Simulation summary

Crystal & Space group & System & Functional & Remark & Result & experimental value \\
\hline
rock-salt GaAs & Fm-3m & - & GFN1-xTB (tight binding) & - & average volume per atom 19.7 Å^3/atom & GaAs (F-43m): volume = 22.59 Å³/atom (diffraction) \\
Mn$_3$Co$_4$ & I4/mmm, tetragonal & - & PBEsol & - & magnetic moment 1.90 μB/atom & - \\
AgGaSnSe$_4$ & Imma, orthorhombic & - & PET-OMat-S (machine-learned potential) & - & average volume per atom 25.3 Å^3/atom & - \\
In4AlN5 & Cm & - & PET-OMat-S (machine-learned potential) & - & average volume per atom 14.8 Å^3/atom & - \\
CuHgGe2P3As & P1 & - & PBEsol & - & formation energy per atom 0.00 eV atom⁻¹ & - \\
BaPb & P-1 & - & r2SCAN & - & mean density of states in a window of roughly ±0.2 eV centred on E$_F$ 0.417 states/eV per atom; G$_{Hill}$ 15.78 GPa; polycrystalline Young's modulus (Hill) 39.50 GPa; Poisson's ratio (Voigt–Reuss–Hill average) 0.252; isotropic aggregate V$_P$ 2.525 km/s; speed of sound (shear waves, polycrystal) 1.454 km/s & - \\
Cd$_4$CuO$_5$ & I4/m, tetragonal & - & SCAN+rVV10 & - & magnetic moment 0.10 μB/atom & - \\
TaPtSe$_4$ & P-3m1, trigonal & - & HSE06+D3(BJ) & - & calculated band gap E$_g$ 0.00 eV & - \\
KHgO & C2/m, monoclinic & - & PBEsol & doubtful & static relative permittivity 14.8 & - \\
MgCuAs & I4$_1$md, tetragonal & - & PBEsol & - & formation energy per atom -0.22 eV atom⁻¹ & - \\
Ti$_5$TaSb$_2$ & P-4m2, tetragonal & - & AM05 & - & calculated band gap E$_g$ 0.00 eV & - \\
Zr2CoNiBi2 & P-4m2 & - & HSE06 & - & calculated band gap E$_g$ 0.00 eV & - \\
LaIr2In9 & P6/mmm & - & vdW-DF-cx & - & mean density of states in a window of roughly ±0.4 eV centred on E$_F$ 0.462 states/eV per atom & - \\
carbon oxysulfide & R3m, rhombohedral & at 8 GPa & r2SCAN+D3(BJ)-ATM & - & average volume per atom 14.6 Å^3/atom & - \\
Ta$_3$NbW$_2$Ag$_2$ & Pmm2, orthorhombic & - & optB88-vdW & - & mean density of states in a window of roughly ±0.2 eV centred on E$_F$ 0.864 states/eV per atom & - \\
BaPbO$_2$ & P4/mmm, tetragonal & - & HSE06 & without LO-TO splitting & highest phonon wavenumber at q = 0 (without LO–TO splitting) 271 cm-1 & - \\
Ti4CrCN4 & I4mm & - & SevenNet-l3i5 (machine-learned potential) & - & formation energy per atom -1.33 eV atom⁻¹ & - \\
TaRhCu4 & F-43m & - & RPA@r2SCAN & - & formation energy per atom -0.11 eV atom⁻¹ & - \\
Y$_2$NbVO$_8$ & I-4m2, tetragonal & +1% biaxial strain in the (110) plane, other dimensions held & PET-OMAD-S (machine-learned potential) & - & strain-induced change in total energy 2.569 meV/atom; mean in-plane stress σ$_∥$ (positive = tensile) 2.934 GPa & - \\
CrRuP & Pnma, orthorhombic & - & PBEsol & doubtful: the gap is so narrow that the bands may be crossed or inverted & calculated band gap E$_g$ 0.08 eV & - \\
Ba$_2$Cu$_2$NiO$_2$Se$_2$ & I4/mmm, tetragonal & - & HSE06 & doubtful: the run may have ended in a false, metastable or unconverged electronic or spin state & calculated band gap E$_g$ 0.00 eV & - \\
ZnCd$_4$Se$_2$Te$_3$ & Cm, monoclinic & on the lattice of ZnHg4Se2Te3 & HSE06 & - & calculated E$_g$^dir 1.216 eV & - \\
HfTi$_2$Te$_6$ & P-31m, trigonal & +2.4% biaxial strain in the (0001) plane & rev-vdW-DF2 & - & average volume per atom 28.5 Å^3/atom & - \\
CsCuF$_6$ & R-3, rhombohedral & +1.5% biaxial strain in the (10-10) plane & HSE06 & - & calculated band gap E$_g$ 2.91 eV & - \\
ReNi$_7$ & Fm-3m, cubic & - & LDA & - & magnetic moment 0.09 μB/atom & - \\
Zn$_3$S$_2$Se & P-4m2, tetragonal & - & HSE06 & - & optical absorption threshold at 10 per micron 4.171 eV; R(589 nm) 17.65 %; real part of the complex refractive index at 589 nm 2.449; k at 589 nm 0.000; real part of the complex refractive index at 193 nm 3.490; k at 193 nm 1.155 & - \\
Nb$_5$Pb & Cmmm, orthorhombic & - & PET-OMat-S (machine-learned potential) & - & formation energy per atom 0.08 eV atom⁻¹ & - \\
Fe$_2$PdAlC & P4/mmm, tetragonal & - & PET-OMat-S (machine-learned potential) & - & K$_0$ 168 GPa & - \\
MgHfTiO$_5$ & Cmc2$_1$, orthorhombic & +0.8% biaxial strain in the (001) plane & HSE06 & - & calculated E$_g$^dir 4.976 eV & - \\
CaSb$_4$ & P2$_1$/c, monoclinic & - & HSE03 & - & calculated E$_g$^dir 0.583 eV & - \\
MgCdZn$_2$Te$_4$ & P3m1, trigonal & - & HSE06 & - & calculated density 5.094 g/cm3; mean nearest-neighbor separation 2.717 angstrom; a 4.457 angstrom; lattice parameter c 14.74 angstrom; average nearest-neighbor distance at the 4-coordinate Zn site 2.698 angstrom & - \\
MnAlSn & P4/nmm & spins up-down-up-down & GAM & doubtful & energy relative to the ferromagnetically initialized state 90.42 meV per Mn atom & - \\